First-principles data

| crystal | space group | theory | remark | volume [Å³/atom] | expt. |
|---|---|---|---|---|---|
| tetragonal CoPtCu | P4mm | DFT (PBEsol) | - | 12.4 | - |
| monoclinic NiPd5C2 | C2 | r2SCAN meta-GGA | - | 12.6 | - |
| rhombohedral SrCrF6 | R-3m | MACE-MPA-0 (machine-learned potential) | - | 13.7 | volume = 12.52 Å³/atom (diffraction) |
| Pb3Se2Te | P2/m | PET-OMAD-S (machine-learned potential) | - | 30.1 | - |
| orthorhombic Sc5PBi2As2 | Imm2 | PET-OMat-S (machine-learned potential) | - | 22.9 | - |
| monoclinic Ba2Ga2O5 | C2/m | r2SCAN meta-GGA | - | 15.0 | - |
| IrCo2Ni | P-6m2 | PET-OMat-S (machine-learned potential) | - | 12.1 | - |
| tetragonal ordered Ta1.75Nb0.25Au | I4mm | HSE06 hybrid DFT | - | 17.7 | - |
| monoclinic ordered Sn1.5GeSi0.5C | Pm | DFT (PBEsol) | - | 21.0 | - |
| orthorhombic TiCoGe | Pnma | HSE06 hybrid DFT | - | 13.4 | - |
| BaCuGe3 | Fmm2 | BEEF-vdW | - | 22.1 | - |
| trigonal GaAl3N3As | P3m1 | DFT (PBEsol) | - | 13.1 | - |
| Na2GaBO4 | I-4 | BLYP | - | 11.3 | - |
| CsNa5Bi2 | P3m1 | SevenNet-l3i5 (machine-learned potential) | doubtful: it relaxed to a cell whose proportions differ from the given one's by over 8% | 41.5 | - |
| TiBi4 | P4/mcc | DFT (PBEsol) | - | 28.1 | - |
| orthorhombic FeCo2B | Pnma | DFT (PBEsol) | - | 9.2 | - |
| LaAlO | P4/nmm | MACE-MPA-0 (machine-learned potential) | - | 22.2 | - |
| monoclinic Y2Fe3RuAs2P2 | C2 | DFT (PBEsol) | - | 14.8 | - |
| Mg2ZrTiO6 | R3 | r2SCAN meta-GGA | - | 10.8 | - |
| triclinic K2LiAgTiS4 | P1 | DFT-LDA | - | 22.2 | - |
| tetragonal ordered Mg0.5Zn0.5Pd | P4/mmm | PET-OMAD-S (machine-learned potential) | - | 14.6 | - |
| tetragonal AgCu3 | P4/nmm | PET-OMAD-S (machine-learned potential) | - | 12.7 | - |
| monoclinic Bi3InSb2Te9 | Cm | rVV10 | - | 34.9 | - |
| monoclinic ordered Hf0.5Zr0.5S0.5Se1.5 | Cm | rev-vdW-DF2 | - | 24.6 | - |